Calculated properties

Within DFT-PBEsol, hexagonal Zr4N3 [P6_3/mmc] is found to have a shear modulus of 117 GPa and a tensile modulus of 294 GPa. marcasite-type OsTe2 was studied in DFT-r2SCAN, where its shear modulus equals 85 GPa and its tensile modulus equals 210 GPa. tetragonal MgPd4Au3 [I4/mmm] was studied in DFT-r2SCAN, where its shear modulus equals 37 GPa and its tensile modulus equals 102 GPa. triclinic RuW2Te4 [P-1] was studied in r2SCAN+rVV10, where its shear modulus equals 28 GPa and its tensile modulus equals 72 GPa. Within r2SCAN+rVV10, monoclinic NbNi4P16 [C2/c] is found to have a shear modulus of 90 GPa and a tensile modulus of 222 GPa. Within r2SCAN+rVV10, monoclinic Zn3In2F8 [C2/m] is found to have a shear modulus of 8 GPa and a tensile modulus of 21 GPa. InAl3As4 [Pmn21] was studied in r2SCAN+rVV10, where its shear modulus equals 39 GPa and its tensile modulus equals 99 GPa. tetragonal CuFeSe2 [P-4m2] was studied in DFT-r2SCAN, where its shear modulus equals 21 GPa and its tensile modulus equals 57 GPa. tetragonal KDyF4 [P4/mmm] was studied in DFT-r2SCAN, where its shear modulus equals 39 GPa and its tensile modulus equals 99 GPa. Within r2SCAN+rVV10, tetragonal Hf2WTe2 [I4/mmm] is found to have a shear modulus of 33 GPa and a tensile modulus of 85 GPa. orthorhombic GeTe [Cmc2_1] was studied in r2SCAN+rVV10, where its shear modulus equals 14 GPa and its tensile modulus equals 36 GPa. When GeTe (R3m) is measured, the shear modulus is 20 GPa (resonant ultrasound spectroscopy at room temperature) and the Young's modulus is 50.9 GPa (resonant ultrasound spectroscopy at room temperature). tetragonal Zr2Mo3Tc4Pb [P4/mmm] was studied in DFT-PBEsol, where its shear modulus equals 68 GPa and its tensile modulus equals 182 GPa. orthorhombic VMn2Co3Ge3 [Ima2] was studied in DFT-r2SCAN, where its shear modulus equals 71 GPa and its tensile modulus equals 182 GPa. tetragonal MnTiO4 [I4_1md] was studied in r2SCAN+U, where its shear modulus equals 120 GPa and its tensile modulus equals 308 GPa. Within DFT-r2SCAN, orthorhombic Hf2GeSiTe2 [Pccm] is found to have a shear modulus of 34 GPa and a tensile modulus of 80 GPa. Within r2SCAN+D4, trigonal As2Te [P-3m1] is found to have a shear modulus of 25 GPa and a tensile modulus of 62 GPa. rhombohedral Ti3O2 [R-3c] was studied in DFT-r2SCAN, where its shear modulus equals 120 GPa and its tensile modulus equals 304 GPa. V3B4 [P42/nmc] was studied in DFT-r2SCAN, where its shear modulus equals 257 GPa and its tensile modulus equals 596 GPa. spinel MgFe2O4 was studied in r2SCAN+U, where its shear modulus equals 74 GPa and its tensile modulus equals 194 GPa. Measurements on MgFe2O4 (alloy, Fd-3m) find a shear modulus of 80.1 GPa (ultrasonics at 300 MPa). AlSnF5 [P21] was studied in DFT-r2SCAN, where its shear modulus equals 24 GPa and its tensile modulus equals 60 GPa. Within DFT-r2SCAN, PbO2 [I4/m] is found to have a shear modulus of 16 GPa and a tensile modulus of 45 GPa. trigonal Mg2TiN2 [P-3m1] was studied in r2SCAN+rVV10, where its shear modulus equals 73 GPa and its tensile modulus equals 185 GPa. orthorhombic AgGa2SbS2 [Cmc2_1] was studied in DFT-r2SCAN, where its shear modulus equals 24 GPa and its tensile modulus equals 63 GPa. triclinic Fe2TiO5 [P-1] was studied in r2SCAN+U, where its shear modulus equals 81 GPa and its tensile modulus equals 213 GPa. hexagonal TlMo3Te3 [P6_3/m] was studied in r2SCAN+rVV10, where its shear modulus equals 25 GPa and its tensile modulus equals 63 GPa. monoclinic Ga2Ti2O7 [C2/m] was studied in DFT-r2SCAN, where its shear modulus equals 66 GPa and its tensile modulus equals 174 GPa. rhombohedral Li7MgTe2 [R3m] was studied in r2SCAN+rVV10, where its shear modulus equals 10 GPa and its tensile modulus equals 26 GPa. Within DFT (LDA), rhombohedral ZrTiS3 [R-3] is found to have a shear modulus of 53 GPa and a tensile modulus of 133 GPa. monoclinic CsTlCdTe2Se [Cc] was studied in r2SCAN+rVV10, where its shear modulus equals 9 GPa and its tensile modulus equals 25 GPa. tetragonal ScAu4 [I4/m] was studied in DFT-r2SCAN, where its shear modulus equals 44 GPa and its tensile modulus equals 119 GPa. orthorhombic Cu2ZnTi2Ta2O12 [P222] was studied in r2SCAN+U, where its shear modulus equals 110 GPa and its tensile modulus equals 284 GPa. Ge2Ta2O9 [R-3c] was studied in DFT-r2SCAN, where its shear modulus equals 123 GPa and its tensile modulus equals 304 GPa.